## TaSbO5 (space group P1), P1 order with 33% unlike pairs
PBEsol results
density: 6.602 g/cm³
mean distance to the nearest neighbour: 1.931 Å
lattice constant a: 5.453 Å
lattice constant b: 6.763 Å
lattice constant c: 8.580 Å

## Pt7Cu (space group Fm-3m, no. 225), -1% uniaxial strain parallel to [110]
PBEsol results
density: 20.32 g/cm³
mean distance to the nearest neighbour: 2.719 Å
shortest distance from Pt to its first shell of neighbours: 2.719 Å
longest distance from Pt to its first shell of neighbours: 2.751 Å
mean transverse strain: 0.340 %
measured: unstrained Pt7Cu (kitagohaite, Ca7Ge type, Fm-3m): density = 19.958 g/cm³ (calculated from X-ray cell)

## B1 KCl
r²SCAN results
density: 1.991 g/cm³
mean distance to the nearest neighbour: 3.144 Å
lattice constant a: 6.289 Å
mean distance from the K site to its 6 nearest neighbours: 3.144 Å
measured: density = 1984 kg/m³ (sylvine), a = 6.294 Å (NaCl type, 298 K)

## cubic ZrBaO3, +2.4% uniaxial strain parallel to [001]
PBEsol results
density: 6.152 g/cm³
mean distance to the nearest neighbour: 2.270 Å
shortest distance from Zr to its first shell of neighbours: 2.085 Å
longest distance from Zr to its first shell of neighbours: 2.146 Å
mean transverse strain: -0.473 %
measured: unstrained ZrBaO3 (Pm-3m): density = 6.26 g/cm³ (pycnometry)

## ScCuSSe (space group Pmm2, no. 25)
r²SCAN results
density: 4.049 g/cm³
mean distance to the nearest neighbour: 2.382 Å
lattice constant a: 4.033 Å
lattice constant b: 4.087 Å
lattice constant c: 5.462 Å
mean distance from the Sc site to its 4 nearest neighbours: 2.515 Å

## TiSiO4 (space group F222, no. 22)
PBE results
density: 2.284 g/cm³
mean distance to the nearest neighbour: 1.694 Å
lattice constant a: 5.009 Å
lattice constant b: 10.23 Å
lattice constant c: 15.89 Å
mean distance from the Ti site to its 4 nearest neighbours: 1.817 Å

## Ca3NSb (space group Pm-3m, no. 221)
PBEsol results
density: 3.817 g/cm³
mean distance to the nearest neighbour: 2.605 Å
lattice constant a: 4.811 Å
mean distance from the Sb site to its 12 nearest neighbours: 3.402 Å
measured: a = 4.854 Å (diffraction)

## ZnGeP2 (space group R3m)
PBE results
density: 4.008 g/cm³
mean distance to the nearest neighbour: 2.338 Å
lattice constant a: 3.894 Å
lattice constant c: 18.93 Å
mean distance from the P site to its 4 nearest neighbours: 2.384 Å
measured: ZnGeP2 (chalcopyrite, I-42d): density = 4.17 g/cm³